Calculated properties

Compound & Space group & Case & Method & Remark & Result & observed \\
\hline
YbGa2P2 & P-3m1 & - & MACE-MPA-0 (machine-learned potential) & - & E_f -0.54 eV per atom & - \\
LiSb3O4Br2 & Amm2 & +2% biaxial strain in the (100) plane & GGA-PBEsol & - & V/N 17.8 Å³/atom & - \\
NbSi5C6 & P-4m2 & - & GFN1-xTB (tight binding) & - & lowest optical-branch frequency at the BZ center (negative for an imaginary mode) 108.7 cm⁻¹ & - \\
TaWHf2C4 & C2/m & - & GGA-PBEsol & - & Debye temperature Θ_D from the average sound velocity 574.7 K & - \\
AuAg & I41/amd & started as I41/amd & EAM (force field) & - & V/N 16.7 Å³/atom & - \\
PdPtSe4 & Pca21 & - & GGA-PBEsol & - & E_f -0.27 eV per atom & - \\
CsScMnBr6 & P312 & - & r²SCAN & - & V/N 38.0 Å³/atom & - \\
MgCdHg2Se4 & R3m & R3m order with 10% unlike pairs & r²SCAN & - & E_f -0.67 eV per atom & - \\
Ti2ZnGa3 & Cmmm & -1% uniaxial strain along [100] & GGA-PBEsol & - & V/N 14.8 Å³/atom & - \\
ordered EuRhAl4Si0.5Ge1.5 & I4mm & at 16 GPa & GGA-PBEsol & doubtful & spin polarisation near the Fermi level 61.13 % & - \\
TaV3B4 & P-1 & - & SevenNet-l3i5 (machine-learned potential) & - & Hill shear modulus 152.9 GPa; Young's modulus (Voigt–Reuss–Hill average) 384.2 GPa; highest zone-center phonon frequency of the computed cell 719.1 cm⁻¹; energy relative to the ordered Cm structure -3.491 meV per atom; isotropic Poisson ratio (VRH) 0.257; polycrystalline longitudinal sound velocity 7.624 km/s & - \\
Nb3Co4Al & P4/mmm & - & GGA-PBEsol & - & V/N 13.0 Å³/atom & - \\
HfTe2 & I-42d & - & GGA-PBEsol & - & V/N 36.7 Å³/atom & - \\
WTiCrC3 & P-6m2 & P-6m2 order with 0% unlike pairs & HSE & - & N(E) within ~0.4 eV of E_F 0.273 states/eV per atom; spin polarisation near the Fermi level 30.31 %; maximum site-projected spin moment 0.145 Bohr magnetons & - \\
V5Pd2 & I4/mmm & - & r²SCAN & - & theoretical VBM–CBM gap 0.00 eV & - \\
Eu4GeSTe4 & I4mm & - & SevenNet-0 (machine-learned potential) & - & E_f -1.41 eV per atom & - \\
V5MnCo4 & P4/mmm & - & GGA-PBEsol & - & C13 195.4 GPa; C33 307.1 GPa; C44 96.85 GPa; maximum site-projected spin moment 1.218 Bohr magnetons; isotropic Poisson ratio (VRH) 0.344; polycrystalline longitudinal sound velocity 6.615 km/s & - \\
CrCo4Ga3 & P4/mmm & - & GGA-PBEsol & - & N(E) within ~0.2 eV of E_F 0.666 states/eV per atom; spin polarisation near the Fermi level 61.42 %; maximum site-projected spin moment 1.490 Bohr magnetons; magnetocrystalline anisotropy energy (positive for an easy axis) 0.030 meV per atom; magnetocrystalline anisotropy energy per unit volume (positive values favor an easy axis) 0.423 MJ/m³; local orbital moment on the most magnetic species 0.003 Bohr magnetons & - \\
InSb & Pmna & -3% uniaxial strain along [001] & GGA-PBEsol & - & V/N 26.9 Å³/atom & unstrained InSb (F-43m): volume 33.85 Å³/atom (diffraction) \\
Mg2Cd5STe6 & Cm & - & GGA-PBEsol & - & theoretical minimum direct band gap 0.881 eV & - \\
Mg3YTe4 & Cmmm & - & GGA-PBEsol & - & lowest optical-branch frequency at the BZ center (negative for an imaginary mode) 40.89 cm⁻¹ & - \\
VCrMnGe & F-43m & -3.6% uniaxial strain along [110], other dimensions held & r²SCAN & doubtful & N(E) within ~0.2 eV of E_F 0.535 states/eV per atom; average Fermi velocity 2.468 10⁵ m/s; spin polarisation near the Fermi level -99.28 %; maximum site-projected spin moment 1.778 Bohr magnetons; strain energy E_s 18.53 meV per atom; uniaxial stress (+ tensile, − compressive) -13.66 GPa & - \\
MgSc4Al5 & P4/mmm & -1.5% biaxial strain in the (001) plane & r²SCAN & - & length of lattice vector a 3.143 Å; c lattice constant 19.28 Å; theoretical density 2.957 g/cm³; mean distance to the closest neighbouring atom 2.936 Å; min. Mg–1NN distance 2.904 Å; distance from magnesium to the furthest atom in its first coordination sphere 3.143 Å & - \\
ordered Rb1.5Na0.5S & P-4m2 & - & PET-OMat-S (machine-learned potential) & - & E_f -0.96 eV per atom & - \\
HfZrPdS6 & P1 & +2% biaxial strain in the (010) plane & SevenNet-l3i5+D3(BJ) (machine-learned potential) & - & strain energy E_s 6.753 meV per atom; mean in-plane stress (negative in compression) 2.535 GPa & - \\
Cs2PbHgCl6 & I4/mmm & - & HSE & - & length of lattice vector a 7.795 Å; c lattice constant 11.04 Å; theoretical density 4.389 g/cm³; mean distance to the closest neighbouring atom 2.935 Å & - \\
Sr8Ir4CoCu3 & R3m & - & DFT-LDA & doubtful: it includes the strain energy of another functional's geometry & E_f -0.06 eV per atom & - \\
Cu2InMnSe4 & I-42m & - & AM05 & - & magnetic moment 0.50 μ_B/atom & - \\
ordered Cd0.25Mg0.75S0.625Te0.375 & P3m1 & - & r²SCAN & - & electron effective mass m* 0.29 m₀ & - \\
UIrGa5 & P4/mmm & +0.5% uniaxial strain along [100] & GGA-PBEsol & - & lowest optical-branch frequency at the BZ center (negative for an imaginary mode) 101.4 cm⁻¹ & - \\
Ta4Ru5 & I4/mmm & - & r²SCAN & - & V/N 15.6 Å³/atom & - \\
YSiGe & P63/mmc & - & OFR2 & doubtful & N(E) within ~0.2 eV of E_F 0.499 states/eV per atom & - \\